Computed values

Task: estimate the rVV10 result for NaCl-type LiBr.
Answer: average volume per atom 20.6 A^3/atom
Experiment gives it a volume of 20.81 Å³/atom (diffraction).

Q: What does r2SCAN with independent particles and r2SCAN's gap give for cubic Mg2Sn (r²SCAN-relaxed geometry) (remark: at long wavelengths)?
A: The refr. index is 3.95 and the birefringence Δn is 0.000.
In the lab, it shows a refractive index of 4.2 (at 550 nm, approximate value).

Q: What does BEEF-vdW give for baddeleyite-type HfO2?
A: The enthalpy of formation is -3.50 eV per atom.
Experiment gives it a formation enthalpy of -1140 kJ/mol (monoclinic, 298 K).

Task: estimate the r2SCAN-L result for chalcopyrite AgAlS2.
Answer: enthalpy of formation -0.89 eV per atom

Q: What does r2SCAN give for BaMn2Sb2 (barium manganese antimonide) in #139?
A: The lattice parameter a is 4.428 angstrom and the length of lattice vector c is 14.391 angstrom.
In the lab, it shows a = 4.397, c = 14.33 Å (tetragonal ThCr2Si2-type, single crystal, 300 K, single-crystal XRD).

Task: estimate the vdW-DF-cx result for half-Heusler TiCoSb in F-43m.
Answer: enthalpy of formation -0.68 eV per atom

Task: estimate the vdW-DF2 result for FeO in Fm-3m.
Answer: spin magnetic moment of Fe 3.37 Bohr magnetons
As measured, it has an ordered moment of 4.03 μB (for Fe, for the composition Fe₀.₉₉O, at 8 K, by neutron diffraction, on a powder).

Task: estimate the BEEF-vdW result for Cu2MgSiS4 in Pmn21.
Answer: calculated min. direct gap 1.73 eV
In the lab, Cu2MgSiS4 (Pmn21) shows a band gap of 3.2 eV (orthorhombic).

Q: What does HSE06+D3 give for A15 Nb3Ge?
A: The average volume per atom is 16.1 A^3/atom.
When it is measured, the volume is 17.25 Å³/atom (diffraction).

Q: What does r2SCAN0 give for delta-CsSnI3?
A: The lattice parameter a is 10.547 angstrom, the cell parameter along the b axis is 4.764 angstrom and the length of lattice vector c is 17.930 angstrom.
Measurements on it find a = 10.35, b = 4.763, c = 17.684 Å (300 K, diffraction, on the paper's own axes).

Task: estimate the optB88-vdW result for SrSn2Se4 in Fdd2.
Answer: lattice parameter a 21.338 angstrom, cell parameter along the b axis 21.528 angstrom and length of lattice vector c 14.758 angstrom
Measurements on it find a = 21.892, b = 21.893, c = 13.547 Å (293 K, diffraction, on the paper's own axes).

Task: estimate the HSE06+D3 result for BaFe2Se3 (barium iron selenide) in #62.
Answer: spin magnetic moment of Fe 3.38 Bohr magnetons
As measured, it has an ordered moment of 2.8 μB (orthorhombic Pnma, powder, for Fe, neutron scattering).